DFT results

When Mg7CuO8 (P4/mmm) is calculated with DFT (PBEsol), the V/N is 9.3 Å^3/atom. We ran r2SCAN meta-GGA on Mn5Ga2Si (I4/mmm) and found that its V/N is 13.3 Å^3/atom. We ran HSE06+D3 on AgNCO (P21/m) and found that its V/N is 16.0 Å^3/atom. When AgNCO (P21/m) is measured, the volume is 14.89 Å³/atom (diffraction). We ran MACE-MPA-0 (machine-learned potential) on Hf3Co2Pd2Si5 (Pmm2) and found that its V/N is 16.6 Å^3/atom. When tetragonal Nb5Te4 (I4/m) (+3% uniaxial strain along [001]) is calculated with r2SCAN meta-GGA, the V/N is 22.5 Å^3/atom. Experiment gives unstrained Nb5Te4 (I4/m) a volume of 21.63 Å³/atom (diffraction). When trigonal AlFeCo7Ta3 (P3m1) is calculated with HSEsol, the V/N is 12.9 Å^3/atom. We ran MACE-MPA-0 (machine-learned potential) on purple plague (AuAl2) (Fm-3m) (-2% biaxial strain in the (111) plane) and found that its V/N is 18.1 Å^3/atom. Experimentally, unstrained AuAl2 (Fm-3m) has a volume of 18.00 Å³/atom (diffraction). We ran r2SCAN meta-GGA on tetragonal AgLa5S8 (I-4) (-0.8% biaxial strain in the (100) plane) and found that its V/N is 23.5 Å^3/atom. We ran HSE06 hybrid DFT on orthorhombic AlIr2Pt3 (Cmmm) and found that its V/N is 14.5 Å^3/atom. We ran SevenNet-l3i5+D3(BJ) (machine-learned potential) on monoclinic Ba2SbAsO6 (Cm) and found that its V/N is 15.1 Å^3/atom. When UAs (P63/mmc) (started as NiAs type) is calculated with DFT (PBEsol), the V/N is 23.4 Å^3/atom. Experiment gives UAs (Fm-3m) a volume of 23.96 Å³/atom (diffraction). We ran r2SCAN meta-GGA on orthorhombic MoNbTi2Si4 (Pmmm) and found that its V/N is 14.8 Å^3/atom.